a K2NiF4-type cesium tetrachlorocadmate(100) slab (8.1 Å film) was studied in HSE06, where its theoretical bandgap equals 4.4 eV. Experiment gives Cs2CdCl4 (Ruddlesden-Popper n=1, I4/mmm) an optical gap of 4.91 eV (nanostructure, 11 nm, diffuse reflectance UV-vis).
A two-dimensional crystal of Sb2Se2Te in R3m (3 layers) was studied in HSE06@PBE, where its theoretical bandgap equals 0.3 eV.
Within HSE06@PBE, NaLi3PbO4 in P-1 is found to have a theoretical bandgap of 2.8 eV.
Sn3Ge3P8 in P-6 was studied in PBEsol, where its theoretical bandgap equals 0.0 eV.
Within HSE06, an ordered Sc0.5Al0.5N(010) slab in Pna21 (13.7 Å film) is found to have a theoretical bandgap of 3.7 eV.
Within HSE06, the (11-20) surface of wurtzite GaAs in P63mc (8.0 Å film) is found to have a theoretical bandgap of 2.1 eV. Experimentally, bulk GaAs (phase not stated) has a band gap of 1.42 eV (crystalline material).
A two-dimensional crystal of ordered SnTe1.5Se0.5 was studied in PBE, where its theoretical bandgap equals 0.0 eV.
Within HSE06, the (10-10) surface of Ge3Sn in P-3m1 (3.6 Å film, hydrogen-capped) is found to have a theoretical bandgap of 1.9 eV.